Calculated properties

formula, symmetry, system, measured, method, remark, result
trigonal MgSiN2, "P3m1, trigonal", +0.5% biaxial strain in the (0001) plane, "MgSiN2 (Pna21): smallest direct gap 6.35 eV (film, optical transmittance)", RPBE, -, theoretical minimum direct band gap 1.329 eV
Mn2PI, Cm, -, -, HSE06, -, magnetic moment 0.00 Bohr magnetons per atom
otavite (CdCO3), R-3c, +1.5% biaxial strain in the (0001) plane, "unstrained CdCO3 (R-3c): highest zone-centre phonon 1393 cm⁻¹ (powder, Raman at ambient conditions)", PBEsol, without LO-TO splitting, highest Γ-point phonon frequency 1380 cm^-1
rhombohedral ordered Ta0.4Nb0.6C, "R-3m, rhombohedral", -, -, LAK, -, electronic density of states near the Fermi level (within about 0.2 eV) 0.352 states/eV per atom
orthorhombic Ni4Pd4CoFe3, "Pmm2, orthorhombic", -, -, PBEsol, -, unit-cell parameter a 3.623 Å; length of lattice vector b 3.632 Å; lattice parameter c 11.10 Å; D_calc 10.09 g/cc; average distance from each atom to its closest neighbor 2.551 Å; shortest center-to-vertex distance in the Co coordination polyhedron 2.547 Å
Cu2ZnO4, I41/a, -, -, MACE-MPA-0 (machine-learned potential), -, average volume per atom 10.7 A^3/atom
monoclinic NbTa3Hf2C6, "Pm, monoclinic", -, -, MACE-MPA-0 (machine-learned potential), -, average volume per atom 11.6 A^3/atom
tetragonal NbHf3O8, "P-4m2, tetragonal", +1.6% biaxial strain in the (110) plane, -, RPBE, "doubtful: the average over energy may be far from the value at the Fermi level itself, and can even change the other way", electronic density of states near the Fermi level (within about 0.4 eV) 0.259 states/eV per atom
VNI, -, two-dimensional (2D) nanosheet, -, LDA, -, work function 4.04 eV
rhombohedral BiSbS3, "R3m, rhombohedral", -, -, vdW-DF-cx, -, theoretical minimum direct band gap 0.250 eV
hexagonal Co7Si4, "P-6m2, hexagonal", -, -, PW91, -, magnetic moment 0.21 Bohr magnetons per atom
trigonal MoNbCN, "P3m1, trigonal", +1% uniaxial strain along [0001], -, r2SCAN, -, electronic density of states near the Fermi level (within about 0.2 eV) 0.307 states/eV per atom; mean carrier speed at the Fermi energy 3.539 10⁵ m/s
orthorhombic NbTaV2O8, "C222, orthorhombic", -3% biaxial strain in the (001) plane, -, PBE, -, average volume per atom 12.1 A^3/atom
Hg2SeS, P-4m2, -, -, PBEsol, -, modulus of rigidity (Hill average) 14.47 GPa; Hill-averaged Young's modulus 39.94 GPa; elastic modulus C11 81.63 GPa; elastic modulus C12 34.51 GPa; elastic modulus C13 50.16 GPa; elastic modulus C33 66.07 GPa
rhombohedral AlInO3, "R-3c, rhombohedral", -, -, LDA, doubtful: it includes the strain energy of another functional's geometry, enthalpy of formation -2.52 eV per atom
rutile-type NiF2, -, -, "formation enthalpy -651 kJ/mol (298 K, thermochemical tables)", PBEsol, not the ground state, enthalpy of formation -1.64 eV per atom
ZrSSe, -, two-dimensional (2D) nanosheet, -, optB88-vdW, doubtful, EA 5.33 eV
cubic In2FeS4, "Fd-3m, cubic", spins alternating (001) planes, -, PBE, -, electronic density of states near the Fermi level (within about 0.4 eV) 0.384 states/eV per atom; largest on-site spin moment 3.152 μB
orthorhombic TaRuO4, "Cmmm, orthorhombic", -, -, PBE, -, theoretical energy gap 0.00 eV
Al8P4Sb3As, R3m, -, -, PBEsol, -, me* 0.33 mₑ
tetragonal Ga2NSb, "P-4m2, tetragonal", -, -, PBE, doubtful, electronic density of states near the Fermi level (within about 0.2 eV) 0.353 states/eV per atom
tetragonal SnGaTe2, "P4/mmm, tetragonal", -, -, PET-OMat-S (machine-learned potential), -, enthalpy of formation -0.22 eV per atom
Mg6TeSO12, R-3, -, -, PBEsol, -, me* 0.45 mₑ
MgZn2O3, P3m1, +1.5% biaxial strain in the (0001) plane, -, PBE, -, minimum optical phonon frequency ω_min at the Γ point (imaginary modes negative) 79.91 cm^-1
CoNi2Cu2, I4/mmm, -, -, WC, -, electronic density of states near the Fermi level (within about 0.2 eV) 1.338 states/eV per atom; spin polarization near the Fermi level -73.61 %; largest on-site spin moment 1.694 μB
GeBi2Te4, -, "two-dimensional (2D) nanosheet, +1% uniaxial strain along a shortest lattice vector", -, HSE06, -, theoretical minimum direct band gap 1.467 eV
monoclinic FeNi, "C2/m, monoclinic", -, "FeNi (alloy, Fm-3m): ordered moment 2.6 μB (for Fe, neutron diffuse scattering)", r2SCAN, -, electronic density of states near the Fermi level (within about 0.2 eV) 0.747 states/eV per atom; mean carrier speed at the Fermi energy 3.484 10⁵ m/s; spin polarization near the Fermi level -64.59 %; largest on-site spin moment 2.870 μB
rhombohedral Cd6Se5Te, "R3, rhombohedral", +3% uniaxial strain along [0001], -, bond-order (force field), -, average volume per atom 28.8 A^3/atom
trigonal Ga2NP, "P3m1, trigonal", -, -, PET-MAD-S 1.6 (machine-learned potential), -, enthalpy of formation -0.33 eV per atom
PtAgCuIn, Pmmm, -, -, SevenNet-l3i5 (machine-learned potential), -, modulus of rigidity (Hill average) 27.14 GPa; Hill-averaged Young's modulus 75.95 GPa; Poisson's ratio (Voigt–Reuss–Hill average) 0.400; polycrystalline longitudinal sound velocity 3.668 km s⁻¹; aggregate shear-wave velocity VS 1.500 km s⁻¹; ΘD (elastic) 198.3 K
tetragonal TaScPb2O6, "P4/mmm, tetragonal", at 4 GPa, -, HSE06, -, theoretical minimum direct band gap 3.106 eV
orthorhombic BaSi, "Cmcm, orthorhombic", -1.5% biaxial strain in the (001) plane, -, SevenNet-0 (machine-learned potential), -, strain energy 1.869 meV/atom; mean in-plane stress σ∥ (positive = tensile) -0.610 GPa